Q: What does DFT-LDA give for TaAu5 (P4/mmm, No. 123) ([100] axis strained uniaxially by +1.5%)?
A: The cell volume per atom is 16.6 Å³/atom.

Task: estimate the hybrid DFT (HSE06) result for LiLa2NbO6 (P21/c).
Answer: cell volume per atom 12.9 Å³/atom

Q: What does rigid-ion Morse (force field) give for antiferrodistortive SrTiO3 (-1% biaxial strain parallel to (001)) (remark: doubtful)?
A: The cell volume per atom is 12.0 Å³/atom.
Experiment gives unstrained SrTiO3 (I4/mcm) a volume of 11.84 Å³/atom (diffraction).

Task: estimate the r2SCAN+SOC result for Nb2V3Mo (R-3m, No. 166) (-1% biaxial strain parallel to (0001)).
Answer: cell volume per atom 15.4 Å³/atom

Task: estimate the DFT (PBEsol) result for Ti5Pb3 (P63/mcm, No. 193) ([0001] axis strained uniaxially by +1.2%).
Answer: cell volume per atom 19.6 Å³/atom

Q: What does DFT (r2SCAN) give for Co2AsO6 (P-31m)?
A: The cell volume per atom is 8.5 Å³/atom.

Task: estimate the hybrid DFT (HSE06) result for Ti3TaC3 (Cmcm, No. 63) (-0.8% biaxial strain parallel to (010)).
Answer: cell volume per atom 11.3 Å³/atom

Q: What does DFT (r2SCAN) give for In3B4N6As (R3m)?
A: The cell volume per atom is 11.1 Å³/atom.

Q: What does DFT (r2SCAN) give for Sr2Au2PAs (P-6m2, No. 187) ([11-20] axis strained uniaxially by +2.4%)?
A: The cell volume per atom is 24.3 Å³/atom.

Q: What does GAM give for V3Hf3GeSi2 (P-62m, No. 189)?
A: The cell volume per atom is 16.0 Å³/atom.

Q: What does r2SCAN+D3(BJ)-ATM give for SrPdS2O (Cmcm, No. 63)?
A: The cell volume per atom is 18.4 Å³/atom.

Task: estimate the HSE06+D3(BJ) result for C10H6As4Se4 (Fmmm).
Answer: cell volume per atom 16.5 Å³/atom

Q: What does r2SCAN+D3(BJ) give for NO2 (P-1, No. 2)?
A: The cell volume per atom is 12.9 Å³/atom.
Experimentally, NO2 (P21/c) has a volume of 13.54 Å³/atom (228 K, diffraction).

Task: estimate the DFT (r2SCAN) result for Ta4Nb7 (P-1) (-0.5% biaxial strain in the (001) plane).
Answer: cell volume per atom 18.0 Å³/atom

Task: estimate the HSE06+D3(BJ) result for C6H9N5Pd (P-1, No. 2) (at 2 GPa).
Answer: cell volume per atom 8.8 Å³/atom
When C6H9N5Pd (P-1) at ambient pressure is measured, the volume is 10.02 Å³/atom (150 K, diffraction).

Q: What does PET-MAD-S 1.6 (machine-learned potential) give for Ag2ZnSiS2Te2 (Fmm2, No. 42)?
A: The cell volume per atom is 25.1 Å³/atom.